Simulation summary

With r²SCAN, we obtain for Rb2TlPb3F9 (P3c1) a formation enthalpy of -2.55 eV atom⁻¹.
Calculations on AgO (Pm-3n) with r²SCAN yield a formation enthalpy of -0.12 eV atom⁻¹. When AgO (P21/c) is measured, the formation enthalpy is -12 kJ/mol (at 298 K).
Calculations on CrGa4 (Im-3m) with r²SCAN yield a formation enthalpy of -0.10 eV atom⁻¹.
Calculations on Sr(OH)2 (P-3m1) with r²SCAN+rVV10 yield a formation enthalpy of -1.99 eV atom⁻¹. In experiments on Sr(OH)2 (Pnma), the formation enthalpy is -959 kJ/mol (298 K).
With r²SCAN, we obtain for TiSe (I4_1md) a formation enthalpy of -1.27 eV atom⁻¹. In the lab, TiSe (phase not stated) shows a formation enthalpy of -222 kJ/mol (298.15 K, provisional value, uncertainty 42 kJ/mol, phase homogeneity range uncertain, calorimetry).
With r²SCAN, we obtain for FeCu2P2 (C2/m) a formation enthalpy of -0.01 eV atom⁻¹.
With r²SCAN, we obtain for CsTaTeO6 (P312) a formation enthalpy of -2.06 eV atom⁻¹.
Calculations on Ca4AsCl5 (Cmmm) with r²SCAN yield a formation enthalpy of -2.41 eV atom⁻¹.
With GGA-PBEsol, we obtain for Th4C3P (Pm-3m) a formation enthalpy of -0.45 eV atom⁻¹.
With r²SCAN, we obtain for Tc5ZnGa3Si6 (P-1) a formation enthalpy of -0.49 eV atom⁻¹.
With r²SCAN, we obtain for RhZn (Pm-3m) a formation enthalpy of -0.43 eV atom⁻¹.
With r²SCAN, we obtain for ZnRh2O4 (Fd-3m) a formation enthalpy of -1.15 eV atom⁻¹.
Calculations on BaAlF5 (P212121) with r²SCAN yield a formation enthalpy of -4.07 eV atom⁻¹.
With r²SCAN, we obtain for Sr6CaH12Br2 (P-6) a formation enthalpy of -0.93 eV atom⁻¹.
With r²SCAN+rVV10, we obtain for NaLiPdP2 (Cmcm) a formation enthalpy of -0.57 eV atom⁻¹.
Calculations on LiAsTe2 (Cc) with r²SCAN yield a formation enthalpy of -0.42 eV atom⁻¹.
Calculations on LiSrH2I (P4/nmm) with r²SCAN yield a formation enthalpy of -0.91 eV atom⁻¹.
With r²SCAN+rVV10, we obtain for KInTe2 (I-4m2) a formation enthalpy of -0.82 eV atom⁻¹.
Calculations on Mo4SiP (P4/mcc) with r²SCAN yield a formation enthalpy of -0.33 eV atom⁻¹.
With r²SCAN+rVV10, we obtain for RbH2Br2Cl (Imm2) a formation enthalpy of -0.97 eV atom⁻¹.
With r²SCAN+rVV10, we obtain for LaPtAlSi (Cmcm) a formation enthalpy of -1.12 eV atom⁻¹.
Calculations on NaLiO (P6_3/mmc) with vdW-DF3-opt2 yield a formation enthalpy of -1.61 eV atom⁻¹.
Calculations on zavaritskite (BiOF) with vdW-DF-cx yield a formation enthalpy of -1.90 eV atom⁻¹.
With r²SCAN, we obtain for KZn(CO3)F (P-6) a formation enthalpy of -2.01 eV atom⁻¹.